When HfZr7C2N6 (Pm) is calculated with DFT-LDA, the DOS within ~0.4 eV of EF is 0.285 states/eV per atom.

When a (100) slab of alpha-cristobalite-like carbon dioxide (film 4.0 angstroms in thickness) is calculated with GGA-PBE, the VBM depth below vacuum is 7.42 eV.

When a (100) slab of yttrium niobate (YNbO4) (P2_1, no. 4) (film 5.2 angstroms in thickness) is calculated with PBE0@PBE, the VBM depth below vacuum is 8.37 eV.

When a (11-20) slab of AlYN2 (P3m1, no. 156) (film 8.6 angstroms in thickness) is calculated with GGA-PBEsol, the electron affinity χ is 2.06 eV.

When a (11-20) slab of ordered In0.8Al0.2P0.4As0.6 (R3m, no. 160) (film 4.2 angstroms in thickness) is calculated with GGA-PBE, the electron affinity χ is 3.57 eV.

We ran GGA-PBE on a (11-20) slab of ordered Ga0.5Al0.5Sb (P3m1, no. 156) (film 11.0 angstroms in thickness) and found that its surface energy γ is 0.43 J/m2.

When W3Ta (R-3m, no. 166) is calculated with PET-OMAD-S (machine-learned potential), the C44 is 97.87 GPa, the νH is 0.334, the polycrystalline longitudinal sound velocity is 4.581 km/s, the transverse acoustic velocity vT in polycrystalline form is 2.289 km/s and the elastic Debye temperature θD is 302.8 K.

We ran r2SCAN meta-GGA on Zn substituting for Sn in Ag6SnSb (Pmm2) (1 in 4) and found that its DOS within ~0.4 eV of EF is 0.260 states/eV per atom.

We ran GGA-PBEsol on rock-salt titanium nitride and found that its average volume per atom is 9.3 A^3/atom. Experiment gives it a volume of 9.49 Å³/atom (diffraction).

We ran r2SCAN meta-GGA on a (001) slab of alpha-cristobalite silica (P4_12_12, no. 92) (film 7.1 angstroms in thickness) and found that its mean nearest-neighbor separation is 1.575 Å, its extent of the slab's atomic coordinates along the surface normal is 5.975 Å and its separation of the closest pair of atoms is 1.514 Å.

We ran GGA-PBEsol on ordered Na0.5Li0.5TaO3 (R3, no. 146) and found that its average volume per atom is 11.3 A^3/atom.

When PdNi3Ge2Si2 (Pm, no. 6) is calculated with r2SCAN meta-GGA, the DOS within ~0.4 eV of EF is 0.285 states/eV per atom.

We ran r2SCAN meta-GGA on a (100) slab of rutile vanadium dioxide (film 11.3 angstroms in thickness) and found that its DOS within ~0.2 eV of EF is 0.597 states/eV per atom.

When wurtzite cadmium selenide is calculated with HSE06 hybrid DFT, the theoretical smallest valence-to-conduction band gap at the same k-point is 1.567 eV. As measured, CdSe (P63mc) has a band gap of 1.7 eV (300 K).

When a (11-20) slab of NbTaCN (R3m, no. 160) (film 9.4 angstroms in thickness) is calculated with optB88-vdW, the DOS within ~0.2 eV of EF is 0.450 states/eV per atom.

When a (100) slab of GaCa (Cmcm, no. 63) (film 7.9 angstroms in thickness) is calculated with GGA-PBEsol, the DOS within ~0.2 eV of EF is 0.587 states/eV per atom.

When a neutral Cu-on-Al antisite in Cu2AlGaS4 (I-4) (32-atom cell, from the pure elements) is calculated with GGA-PBE, the formation energy is 2.31 eV.

When a neutral missing Bi atom (VBi) in BiSn (Imm2, no. 44) (+2.4% biaxial (100) strain, 32-atom supercell, Sn-rich conditions) is calculated with GGA-PBE (remark: doubtful: it includes the strain energy of another functional's geometry), the formation energy is 0.36 eV.

When epsilon-tantalum nitride (P-62m, no. 189) is calculated with GGA-PBE, the cell parameter a is 5.231 Å and the c is 2.924 Å. Experiment gives TaN (P-62m) a = 5.185, c = 2.908 Å (ε, hexagonal, powder, Debye-Scherrer X-ray diffraction).

When ordered In0.4Ga0.2Al0.4As (Cm, no. 8) is calculated with GGA-PBE, the separation of the closest pair of atoms is 2.466 Å.

We ran GGA-PBEsol on a (100) slab of MoW2Si6 (C2/m, no. 12) (film 5.9 angstroms in thickness) and found that its surface energy γ is 2.74 J/m2.

When the (11-20) surface of MgHg2STe2 (P3m1) (8.9 Å film) is calculated with PBEsol+D3(BJ), the electron affinity χ is 4.30 eV.

We ran DFT-LDA on a sheet of BiSbTe3 (R3m) (2 layers) and found that its theoretical smallest valence-to-conduction band gap at the same k-point is 0.452 eV.

We ran GGA-PBE on a (11-20) slab of AgCo (P-6m2, no. 187) (film 8.0 angstroms in thickness) (remark: doubtful) and found that its spin polarization near EF is -66.66 %.